Computed values

Calculations on the (11-20) surface of Co4Pt2Cu (R-3m) (3.9 Å film) with PBEsol+DMFT yield a max. long-lived d moment (PM state) of 1.620 μ_B, a largest instantaneous d-shell magnetic moment of 1.884 μ_B and a mass enhancement factor of 4.120.
Calculations on a neutral rhodium vacancy defect in Hf₃ZrRh₂ (P4/mmm, #123) (cell size N_atoms = 24) with r²SCAN+SOC yield an average DOS within approximately ±0.4 eV of the Fermi level of 0.833 states/eV per atom.
With HSE06, we obtain for the XA-type Fe₂CoSi(110) surface (slab thickness = 5.9 Å) an average DOS within approximately ±0.2 eV of the Fermi level of 0.256 states/eV per atom, a spin polarization around the Fermi energy of 6.07 % and a maximum site-projected spin moment of 3.198 μ_B.
Calculations on the WMo₄Ge₁₀(001) surface (Fmmm, #69) (slab thickness = 11.7 Å) with HSEsol yield an average DOS within approximately ±0.2 eV of the Fermi level of 0.491 states/eV per atom.
With r²SCAN, we obtain for Y7Ir2Te2 (Imm2) a V/N of 27.0 Å³/atom.
Calculations on NaCl-type plutonium monoantimonide with r²SCAN yield a V/N of 31.3 Å³/atom. In experiments on it, the volume is 30.39 Å³/atom (diffraction).
Calculations on Ti₂Cu₂Al₁₁Ga (C2/m, #12) (middle impurity pair) with r²SCAN yield a minimum Ga–Ga separation of 3.883 Å.
Calculations on Cu substituting for Ni in Y3Pt2Ni (P4/mmm) (25% Cu) with WC (remark: doubtful: the k-mesh, or the interpolation on it, may be too coarse) yield an average DOS within approximately ±0.4 eV of the Fermi level of 0.630 states/eV per atom.